Calculated properties

## Sc2AlInN4 (scandium aluminum indium nitride) in No. 8, (010) surface plane, 4.7 Å thick film
r²SCAN+D3(BJ)-ATM results
conduction band minimum below the vacuum level: 3.1 eV

## Zn2GaAl2InO8 in C2/m
MACE-MPA-0+D3(BJ) (machine-learned potential) results
bulk modulus B_0: 175 GPa

## Ga2O3 (gallia) in No. 206, substitutional fluorine impurity at the oxygen site, 1 of 24 replaced
DFT-r2SCAN results
remark: doubtful
substitution energy E_sub: 1.1 eV

## MnRh intermetallic, film with its surfaces parallel to the (110) planes, ca. 8 Å thick, outermost manganese exchanged for rhenium
revPBE results
magnetic moment: 0.7 μ_B/atom

## zinc blende hafnium(IV) carbide(110) surface, 3.6 Å thick film
DFT (LDA) results
conduction band minimum below the vacuum level: 3.0 eV

## Ti4CrFe2Ni intermetallic in No. 160, (11-20) surface plane, 6.3 Å thick film
r²SCAN+rVV10 results
remark: doubtful
mean density of states in a window of roughly ±0.2 eV centred on E_F: 1.099 states/eV per atom

## LiY3S3Te2 in No. 189
MACE-MPA-0 (machine-learned potential) results
frequency of the highest optical mode at Γ in the computed cell: 454.1 cm^-1

## TlAlBr4 (thallium aluminum bromide) in No. 12
DFT (LDA) results
CBM effective mass: 0.76 m₀

## SrCa4S5 in R-3m, (11-20) surface, 8.1 Å film
optB88-vdW results
conduction band minimum below the vacuum level: 2.0 eV

## Ge3As4 in No. 215
PET-OMAD-S (machine-learned potential) results
G_Hill: 23.18 GPa
Young's modulus E in the Hill approximation: 59.83 GPa
elastic stiffness coefficient c11: 67.94 GPa
elastic stiffness coefficient c12: 37.46 GPa
elastic stiffness coefficient c44: 30.71 GPa
Hill-averaged Poisson ratio: 0.291

## AlTaO4 (aluminum orthotantalate) in No. 12
DFT-PBE results
volume: 12 Å^3/atom
lab value: volume = 11.73 Å³/atom (diffraction)

## GeSc2Te4(100) surface in No. 119, 8.7 Å thick film
DFT (LDA) results
calculated minimum vertical band gap: 0.565 eV

## CoNiF4 (cobalt nickel fluoride) in No. 65
CHGNet 0.3.0 (machine-learned potential) results
G_Hill: 22.37 GPa
Young's modulus E in the Hill approximation: 60.52 GPa
Hill-averaged Poisson ratio: 0.353
polycrystalline longitudinal elastic wave velocity v_l: 4.662 km/s
polycrystalline shear wave velocity: 2.224 km/s
θ_D from elastic constants: 326.7 K

## Y2Sc5N7 in C2/m
PET-MAD-S 1.6+D3(BJ) (machine-learned potential) results
volume: 12 Å^3/atom

## SnGe2SiO8 in No. 12, neutral silicon antisite on the germanium site, 36 atoms per supercell, pure elements as reference
SevenNet-l3i5 (machine-learned potential) results
E_form: -2.6 eV

## NbMoAs2 in P21/m, (010) surface, 5.2 Å film
DFT-PBE results
mean density of states in a window of roughly ±0.2 eV centred on E_F: 0.532 states/eV per atom

## Te5Se in No. 3, substitutional antimony impurity at the tellurium site (site 3 of 3), 1 of 20 replaced
PET-OMat-S+D3(BJ) (machine-learned potential) results
substitution energy E_sub: -0.1 eV

## Ni2TlS2 (nickel thallium sulfide) in No. 139
DFT-r2SCAN results
mean density of states in a window of roughly ±0.2 eV centred on E_F: 0.883 states/eV per atom

## wurtzite aluminum monophosphide(10-10) surface in No. 186, 13.3 Å thick film
HSE06@PBE results
calculated minimum vertical band gap: 2.709 eV
lab value: bulk AlP (zincblende, F-43m): smallest direct gap = 3.62 eV (300 K, excitonic gap, photoluminescence)

## C40 moly disilicide
DFT-PBE results
volume: 14 Å^3/atom
lab value: MoSi2 (I4/mmm): volume = 13.42 Å³/atom (diffraction)

## Ti2SeS in No. 44, neutral sulfur vacancy defect, supercell size: 32 atoms
DFT-PBE results
average outward breathing displacement of the defect's nearest neighbours: 0.044 Å
greatest distance moved by any host atom: 0.063 Å

## GeSiO4(010) surface in No. 65, 6.1 Å thick film
DFT-PBEsol results
E_surf: 0.9 J/m2

## LaNiSi (lanthanum nickel silicide) in No. 109, (110) surface plane, 5.8 Å thick film
DFT-PBEsol results
mean density of states in a window of roughly ±0.2 eV centred on E_F: 0.803 states/eV per atom

## AgReO4 (silver(I) perrhenate) in No. 88, (001) surface plane, 8.5 Å thick film
HSE06@PBE results
ionization energy: 8.5 eV

## Ag5CdSn2 in Pmm2
BLYP results
mean density of states in a window of roughly ±0.4 eV centred on E_F: 0.266 states/eV per atom

## Ag2TaNbO6 (silver tantalum niobium oxide) in No. 146
DFT-PBEsol results
hole conductivity effective mass (directional harmonic mean): 1.759 m₀
G_Hill: 40.57 GPa
Young's modulus E in the Hill approximation: 112.8 GPa
elastic stiffness coefficient c11: 239.6 GPa
elastic stiffness coefficient c12: 147.2 GPa
elastic stiffness coefficient c13: 133.3 GPa

## 2H-MoS2 in P63/mmc, In substituting for Mo, under +1% of biaxial strain in the (0001) plane, 1 in 8
PBE+D3(BJ) results
calculated HOMO-LUMO energy gap ΔE_HL: 0.000 eV

## GaAl5N6 (gallium aluminum nitride) in No. 8, neutral gallium antisite on the aluminum site (site 2 of 5), 36 atoms per supercell, pure elements as reference
DFT (LDA) results
E_form: 1.9 eV

## NiPtMn2 in I4/mmm
DFT-r2SCAN results
remark: not the ground state
magnetic moment: 2.3 μ_B/atom

## FeNiSb2S2 in Pm, neutral S vacancy (next to 1 Fe, 2 Ni and 1 Sb), 24-atom cell
DFT-PBE results
remark: doubtful
average outward breathing displacement of the defect's nearest neighbours: 0.011 Å
greatest distance moved by any host atom: 0.410 Å

## CuZnO2 (copper zinc oxide) in No. 115, substitutional manganese impurity at the zinc site, 1 of 8 replaced
DFT-PBE results
remark: doubtful
maximum spin magnetic moment on a single atom: 1.398 Bohr magnetons

## InSbSeTe2 in No. 160, two-dimensional (2D) nanosheet, 1 ML
PET-MAD-S 1.6+D3(BJ) (machine-learned potential) results
energy of cleavage: 0.4 J/m2